| crystal | symmetry | system | method | remark | ΔEf [eV/atom] | expt. |
|---|---|---|---|---|---|---|
| orthorhombic ZnSn2PbSe4 | Pmm2 | - | SevenNet-0 (machine-learned potential) | - | -0.4 | - |
| TiNi3 | R-3m | - | r2SCAN | - | -0.5 | TiNi3 (P63/mmc): formation enthalpy -140.3 kJ/mol, or -0.3635 eV/atom |
| orthorhombic IrGe | Pnma | - | SCAN | doubtful: it includes the strain energy of another functional's geometry | -0.4 | formation enthalpy -66.2 kJ/mol, or -0.343 eV per atom (by direct synthesis calorimetry) |
| rhombohedral Al2Ga2Sc3N7 | R3m | - | PBEsol | - | -1.3 | - |
| Na3CrCl6 | P-31c | - | r2SCAN | - | -1.9 | formation enthalpy -415.7 kcal/mol, or -1.803 eV/atom |
| orthorhombic Ga2NiIr2Zr3Mg | Amm2 | - | HSE06 | - | -0.8 | - |
| trigonal MnCuRb2Cl6 | P-3m1 | - | TM | doubtful: it includes the strain energy of another functional's geometry | -1.4 | - |
| monoclinic In2Ru8TiSc5 | P2/m | - | HSE06 | - | -0.6 | - |
| Mn2RuGa | P4/mmm | - | MS2 | not the ground state | -0.1 | - |
| Ni2AgPb | P4/mmm | - | RPA@r²SCAN | doubtful: it includes the strain energy of another functional's geometry | 0.2 | - |
| ScZrNi4Al2 | P-6m2 | - | HSE06 | - | -0.6 | - |
| hexagonal VMo2N | P63/mmc | - | SevenNet-0 (machine-learned potential) | - | -0.2 | - |
| tetragonal Ni2ZrMg | P42/mmc | - | HSE06 | doubtful: it includes the strain energy of another functional's geometry | -0.3 | - |
| B19 PtTi | Pmma | - | r²SCAN-L | - | -0.9 | - |
| mitrofanovite Pt3Te4 | R-3m | - | LDA | doubtful: it includes the strain energy of another functional's geometry | -0.4 | - |
| monoclinic Ti3B2O | C2/m | - | PBEsol | - | -1.3 | - |
| hexagonal InAl5Ag12 | P-62m | - | HSE06 | - | -0.1 | - |
| CIn4Cl6O | R3m | - | MS1 | doubtful: it includes the strain energy of another functional's geometry | -0.8 | - |
| tetragonal Al3Rh3Co2 | P4/mmm | - | PET-OMat-S (machine-learned potential) | - | -0.6 | - |
| Gd2S3-type Sc2O3 | Pnma | - | HSE06 | - | -3.6 | Sc2O3 (Ia-3): formation enthalpy -1906.7 kJ/mol (298 K) |
| cubic ZnGaCuPt | F-43m | - | MACE-MPA-0 (machine-learned potential) | - | -0.4 | - |
| Mg3Cu2Zn2P4 | P-3m1 | - | AM05 | doubtful: it includes the strain energy of another functional's geometry | -0.3 | - |
| trigonal Al5InP3Sb3 | P3m1 | - | HSE06 | doubtful: it includes the strain energy of another functional's geometry | -0.4 | - |
| Ca4As2HBr | R-3m | R-3m order with 20% unlike pairs | PBEsol | doubtful: the cell's symmetry or starting geometry may have kept it from a lower structure | -1.0 | - |